Simulation summary

Q: What does MN12-SX give for Al2B4N3P3 (C222) (-1.5% uniaxial strain along [100])?
A: The computed direct band gap is 1.457 eV.

Task: estimate the HSE06 result for SnMg₂SiP₄ (I-4).
Answer: computed direct band gap 2.339 eV

Q: What does HSE06 give for TiCs₂F₄Cl₂ (C2/m) (under 3 GPa)?
A: The computed direct band gap is 4.842 eV.

Task: estimate the PBEsol result for MgGeN₂ (R3m) (+1% uniaxial deformation along [0001]).
Answer: computed direct band gap 0.206 eV
Measurements on MgGeN2 (Pna21) find a band gap of 4.28 eV (film, optical transmittance).

Task: estimate the r2SCAN result for Sn₂Ca₄TeSe₅ (C2/m).
Answer: computed direct band gap 1.509 eV

Q: What does HSE06 give for Al₆PAs₅ (P-4m2)?
A: The computed direct band gap is 2.117 eV.

Task: estimate the HSE06 result for Al2O3 (R-3).
Answer: computed direct band gap 7.953 eV
In the lab, Al2O3 (R-3c) shows a band gap of 8.8 eV.

Task: estimate the HSE06 result for NbO₂F (Imma).
Answer: computed direct band gap 3.427 eV
Experiment gives NbO2F (alloy, Pm-3m) a band gap of 3.29 eV (UV-vis diffuse reflectance).

Task: estimate the MS-B86bl result for PtK₂Cl₄ (P4/mmm).
Answer: computed direct band gap 2.263 eV

Q: What does HSE06 give for AuRb₂CsF₄ (Imm2)?
A: The computed direct band gap is 2.748 eV.

Q: What does GLLB-SC give for GaSe (C2/m)?
A: The computed direct band gap is 2.265 eV.
When GaSe (phase not stated) is measured, the smallest direct gap is 2.13 eV (single crystal, 10 K, direct, at zone centre, n=1 exciton energy plus binding energy, excitonic reflection spectrum).

Q: What does LMBJ give for Ga₂ZnO₄ (Cmcm)?
A: The computed direct band gap is 4.148 eV.

Q: What does HSE06 give for Al5As2Bi3 (R3m)?
A: The computed direct band gap is 0.316 eV and the hole eff. mass (directional harmonic avg.) is 0.100 m_e.

Task: estimate the optB88-vdW result for Bi₂BaO₄ (R-3m).
Answer: computed direct band gap 2.556 eV

Task: estimate the HSE06+D3(BJ) result for CuC₂N₃ (Cmcm).
Answer: computed direct band gap 3.946 eV

Q: What does HSEsol give for Zr₃TiSSe₇ (P3m1)?
A: The computed direct band gap is 0.858 eV.

Task: estimate the PBEsol result for CaRbCsCl₄ (I4mm) (+1.2% (001) biaxial strain).
Answer: computed direct band gap 5.062 eV

Task: estimate the HISS+SOC result for LiAg₄I₅ (R-3m).
Answer: computed direct band gap 2.531 eV

Task: estimate the r2SCAN result for RhAgCs₂Cl₆ (P-3m1).
Answer: computed direct band gap 1.729 eV

Task: estimate the HSE06 result for InK₃I₄ (I4/mmm) (+3% uniaxial deformation along [100]).
Answer: computed direct band gap 2.932 eV

Task: estimate the evGW@r2SCAN result for CdZn3S2Se2 (R3m).
Answer: computed direct band gap 2.184 eV

Q: What does DD-r2SCANH give for Na2TaBiO6 (R3) (+1.6% biaxial strain in the (0001) plane)?
A: The computed direct band gap is 3.376 eV.

Q: What does revPBE0 give for GaAl₂InBAs₅ (Cm) (+3% (001) biaxial strain)?
A: The computed direct band gap is 1.955 eV.

Task: estimate the HSE06 result for SnPbTe₂ (R3m) (+1.2% uniaxial deformation along [1-100]).
Answer: computed direct band gap 1.401 eV, strain energy Es 0.572 meV atom⁻¹ and longitudinal stress in uniaxial tension (+) or compression (−) 0.439 GPa